Calculated properties

Formula & Symmetry & Case & Theory & Remark & Result & lab value \\
\hline
TiTa4Cr5 & P4/mmm & - & DFT-r2SCAN & - & ΔE$_{f}$ 0.14 eV per atom & - \\
tetragonal MgPt$_{2}$Ni & P4/mmm & without spin polarization & mBEEF & - & DOS near E$_{F}$ (about ±0.4 eV) 0.877 states/eV per atom & - \\
tetragonal Zr$_{4}$RhFe & I422 & - & PET-OMat-S (machine-learned potential) & - & G$_{H}$ 16.58 GPa; E$_{Hill}$ 47.47 GPa; single-crystal elastic constant C11 147.4 GPa; single-crystal elastic constant C12 127.3 GPa; single-crystal elastic constant C13 88.15 GPa; single-crystal elastic constant C33 140.9 GPa & - \\
cubic PbTaO$_{3}$ & Pm$\bar{3}$m & - & DFT-PBEsol & - & atomic volume 13.2 Å³/atom & - \\
orthorhombic Hf$_{2}$IrPdSi$_{2}$ & Pmn2$_{1}$ & - & DFT-PBEsol & - & atomic volume 15.6 Å³/atom & - \\
tetragonal Mn$_{2}$Cu$_{9}$Sb & P4/mmm & under 4.5 GPa pressure & PBEsol+SOC & - & DOS near E$_{F}$ (about ±0.4 eV) 0.543 states/eV per atom; maximum atom-resolved spin moment 3.589 Bohr magnetons; maximum absolute site-resolved orbital moment m$_{orb}$ 0.012 Bohr magnetons & - \\
monoclinic La$_{4}$CoAg$_{2}$ & C2/m & under 6 GPa pressure & PET-MAD-S 1.6 (machine-learned potential) & doubtful: it relaxed to a cell whose proportions differ from the given one's by over 8% & atomic volume 24.0 Å³/atom & - \\
triclinic C$_{6}$H$_{8}$Cl$_{6}$Cu$_{2}$N$_{4}$ & P$\bar{1}$ & -2.4% isotropic strain within the (001) plane & r²SCAN+D3(BJ) & not the ground state; doubtful & m$_{h}$* (harmonic average over directions) 1.512 m₀ & - \\
TaZn3 & P-6m2 & - & DFT-PBEsol & - & lowest optical phonon frequency at Γ (imaginary shown as negative) 72.46 cm^-1 & - \\
ZrPtS4 & P2/m & +1% biaxial strain in the (100) plane & DFT (LDA) & - & computed E$_{g}$^dir 0.778 eV & - \\
tetragonal LiCa$_{2}$CuO$_{4}$ & P4/mmm & - & N12 & - & G$_{H}$ 56.81 GPa; E$_{Hill}$ 145.8 GPa; single-crystal elastic constant C11 305.6 GPa; single-crystal elastic constant C12 55.74 GPa; single-crystal elastic constant C13 24.32 GPa & - \\
cubic Rb$_{2}$NaNF$_{6}$ & Fm$\bar{3}$m & - & DFT-r2SCAN & - & electron effective mass m* 1.57 m₀ & - \\
Ti3NbCoAl5 & P4mm & -1% uniaxial strain along [001] & DFT-r2SCAN & - & cell parameter a 2.820 Å; c-axis lattice parameter 19.02 Å; mass density 4.726 g/cc; mean distance to the closest neighbouring atom 2.703 Å; minimum distance from Co to its nearest neighbors 2.437 Å; longest center-to-vertex distance in the Co coordination polyhedron 2.441 Å & - \\
tetragonal CuHg$_{2}$GaS$_{4}$ & I$\bar{4}$2m & - & DFT-PBEsol & - & atomic volume 21.9 Å³/atom & - \\
h-boron nitride & - & - & DFT (LDA) & - & computed E$_{g}$^dir 3.365 eV & BN (hexagonal (layered), P63/mmc): smallest direct gap = 6.42 eV (film, 300 K, photocurrent excitation spectroscopy) \\
orthorhombic HfRhP & Pnma & - & DFT-PBEsol & - & atomic volume 14.7 Å³/atom & - \\
trigonal SnMoS$_{2}$Se$_{2}$ & P$\bar{3}$m1 & - & rev-vdW-DF2 & - & cell parameter a 3.532 Å; c-axis lattice parameter 11.96 Å; mass density 5.612 g/cc; mean distance to the closest neighbouring atom 2.571 Å & - \\
trigonal NaK$_{5}$P$_{2}$ & P3m1 & - & r²SCAN-L & - & electron effective mass m* 0.15 m₀ & - \\
cubic Mo$_{3}$Mg & Pm$\bar{3}$n & in the unit cell of Mo$_{3}$Zn & DFT (LDA) & - & DOS near E$_{F}$ (about ±0.2 eV) 0.778 states/eV per atom & - \\
orthorhombic La$_{2}$Ag$_{3}$Au & Pmm2 & - & SevenNet-0 (machine-learned potential) & without LO-TO splitting & ω$_{max}$(Γ) 147 cm^-1 & - \\
monoclinic Y$_{2}$GaAlN$_{4}$ & C2/m & -0.5% [010] uniaxial strain & DFT-PBEsol & - & computed band gap 0.99 eV & - \\
CaNiF6 & R-3 & - & DFT-HSE06 & doubtful: two programs disagree under PBEsol & polycrystalline Poisson's ratio ν (Hill average) 0.132 & - \\
monoclinic Ag$_{2}$CdSnTeS$_{2}$Se & Cm & - & DFT-r2SCAN & - & ΔE$_{f}$ -0.38 eV per atom & - \\
rhombohedral GaAl$_{4}$PSb$_{4}$ & R3m & - & DFT-r2SCAN & - & ΔE$_{f}$ -0.29 eV per atom & - \\